Simulation summary

Li2ClBr (P-4m2), at 0.5 GPa
functional: DD-r2SCANH
calculated smallest direct gap: 8.469 eV

Co-Pt-Ni compound Co$_{2}$PtNi (No. 139)
functional: AM05+SOC
mean density of states in a window of roughly ±0.2 eV centred on E$_{F}$: 1.185 states/eV per atom
largest single-site spin moment (m$_{max}$): 1.755 μB
highest atom-resolved orbital moment m$_{L}$ in absolute value: 0.097 μB

AgGa$_{3}$As$_{2}$Se$_{2}$ (No. 115)
functional: v2-sregTM
electron band mass: 0.05 mₑ

InGaAl2Sb4 (P3m1)
functional: r2SCAN
V/N: 31 Å³ per atom

beta-SrCN$_{2}$ (No. 166), at 2 gigapascals
functional: PBEsol
orientationally averaged effective hole mass (harmonic average): 0.831 mₑ

Hf2NbIn (P4/mmm)
functional: PBEsol+DMFT
calculated band-gap energy: 0.0 eV

cadmium hafnium oxide (CdHfO$_{3}$) (No. 148)
functional: LDA
remark: doubtful: it includes the strain energy of another functional's geometry
ΔH$_{f}$: -2.9 eV atom⁻¹

MgLuNS (P4/mmm)
functional: PET-OMat-S+D3(BJ) (machine-learned potential)
bulk modulus B: 124 GPa

Cu-Al compound Cu$_{2}$Al$_{7}$ (No. 162)
functional: r2SCAN
remark: doubtful
mean density of states in a window of roughly ±0.2 eV centred on E$_{F}$: 0.307 states/eV per atom

ZrMo2S8 (C2/m)
functional: HSE06+D3(BJ)
lowest ω$_{opt}$(Γ) (< 0 if imaginary): 39.56 1/cm

Ni-Al compound NiAl (No. 12)
functional: r2SCAN
bulk modulus B: 169 GPa
lab value: NiAl (Pm-3m): bulk modulus 158 GPa

Pb$_{2}$Mn$_{2}$S$_{3}$Te (No. 6)
functional: MACE-MPA-0 (machine-learned potential)
remark: not the ground state; without LO-TO splitting
highest phonon wavenumber at q = 0 (without LO–TO splitting): 285 1/cm

La-Sc-Al compound LaSc$_{2}$Al$_{3}$ (No. 123)
functional: LDA
ΔH$_{f}$: -0.4 eV atom⁻¹

barium scandium oxide (Ba$_{2}$ScO$_{3}$) (No. 71)
functional: r2SCAN
mean density of states in a window of roughly ±0.2 eV centred on E$_{F}$: 0.122 states/eV per atom

RuPt2 (C2/m)
functional: AM05
mean density of states in a window of roughly ±0.4 eV centred on E$_{F}$: 1.324 states/eV per atom

La2AuSi3 (P-6m2)
functional: r2SCAN
remark: doubtful
electron-phonon coupling parameter: 0.667